First-principles data

* Hg$_3$Cd$_4$S$_6$Se (R3m, no. 160), V$_\text{Hg}$ (q = 0) (next to 1 S and 3 Se), simulation box of 42 atoms: r2SCAN+D3(BJ)-ATM calculated widest band gap in the vicinity of the Fermi level 0.420 eV, calculated highest occupied to lowest unoccupied eigenvalue gap 0.000 eV
* NiTaSi (R-3m, no. 166): HSE12 density of states within about 0.4 eV of the Fermi energy 0.333 states/eV per atom
* AlPt$_5$ (P4/mmm, no. 123), (110) facet, slab thickness = 5.9 Å: r2SCAN+SOC calculated energy gap 0.00 eV
* Al$_7$GaSb$_8$ (Cm, no. 8): DFT-r2SCAN calculated widest band gap in the vicinity of the Fermi level 1.336 eV, calculated highest occupied to lowest unoccupied eigenvalue gap 1.336 eV
* Zr$_3$SiN (Cmcm, no. 63), (100) facet, slab thickness = 6.9 Å: HSEsol (remark: doubtful: it includes the strain energy of another functional's geometry) surface energy σ 2.58 J/m²
* Mg3S2Se (Immm), (010) surface, 13.2 Å film: r2SCAN+D4 (remark: doubtful: it includes the strain energy of another functional's geometry) surface energy σ 0.57 J/m²
* CoFe$_7$ (R-3m, no. 166): DFT (LDA) density of states within about 0.4 eV of the Fermi energy 0.978 states/eV per atom, spin polarization around the Fermi energy 15.48 %, largest local magnetic moment (spin contribution) 2.434 μB
* Hg$_6$Te$_5$Se (Pm, no. 6): DFT-r2SCAN average volume per atom 34.6 Å^3/atom
* Ag$_2$ZrHf (P4mm, no. 99), (110) facet, slab thickness = 4.8 Å: r2SCAN+SOC work function 4.04 eV
* Cu$_3$Ti$_2$ (I4/mmm, no. 139): DFT-HSE06 average volume per atom 13.9 Å^3/atom; vs lab value: volume 13.77 Å³/atom (diffraction)
* CuAg$_7$ (Cmmm, no. 65), (100) facet, slab thickness = 7.8 Å: DFT-r2SCAN mean NN distance 2.723 Å, separation of the film's two opposite outermost atomic planes 7.295 Å, shortest nearest-neighbor distance 2.661 Å
* CdHgZnS3 (P21), (100) surface, 12.0 Å film: r2SCAN+D3(BJ) CBM depth below vacuum 4.31 eV
* Ge$_5$Si (R32, no. 155), Sn$_\text{Si}$, 1 of 8 replaced: DFT-HSE06 (remark: doubtful: it includes the strain energy of another functional's geometry) ΔE$_{sub}$ 0.28 eV
* Sn$_3$GaPd$_4$Y$_2$ (C222, no. 21): HSEsol density of states within about 0.4 eV of the Fermi energy 0.399 states/eV per atom
* Ni$_3$SrSi$_2$ (P6$_3$/mmc, no. 194), V$_\text{Sr}$ (q = 0), simulation box of 36 atoms: DFT-PBEsol density of states within about 0.4 eV of the Fermi energy 0.513 states/eV per atom
* Ga$_5$Al$_3$Ca$_2$ (C222, no. 21): DFT-r2SCAN density of states within about 0.4 eV of the Fermi energy 0.264 states/eV per atom, CaAl$_4$–CaGa$_4$ mixing energy (I4/mmm endmembers as reference) -58.49 meV per atom
* HfTeH$_2$ (R3m, no. 160): r2SCAN+rVV10 calculated widest band gap in the vicinity of the Fermi level 0.491 eV, calculated highest occupied to lowest unoccupied eigenvalue gap 0.491 eV
* YB$_2$C$_2$ (I4/mcm, no. 140), Ta$_\text{Y}$, 1 of 8 replaced: BEEF-vdW ΔE$_{sub}$ 3.73 eV
* GaPd$_2$La (P6$_3$/mmc, no. 194): PET-MAD-S 1.6 (machine-learned potential) (remark: without LO-TO splitting) highest optical phonon frequency at Γ 187 1/cm
* Cs2SnSb2 (C2/c), Si substituting for Sb, 1 in 12: DFT-HSE06 ΔE$_{sub}$ 1.71 eV
* CaPb4Te5 (I4/m): GFN1-xTB (tight binding) average volume per atom 29.1 Å^3/atom
* AlIn$_2$ScN$_4$ (P2/m, no. 10), V$_\text{In}$ (q = 0) (site 1 of 2), simulation box of 32 atoms: DFT (LDA) (remark: doubtful: the moment doesn't fit the electron count, so bands are partly filled on this k-mesh) total spin magnetic moment of the cell 0.722 μB, largest local magnetic moment (spin contribution) 0.131 μB
* Zr4RhGe (I422), (100) surface, 9.8 Å film: DFT-PBEsol work function 3.36 eV
* Nb$_3$ZrC$_2$N$_2$ (P4/mmm, no. 123): DFT-PBEsol lowest q = 0 optical phonon frequency ν$_{opt}$ (minus sign if imaginary) 135.4 1/cm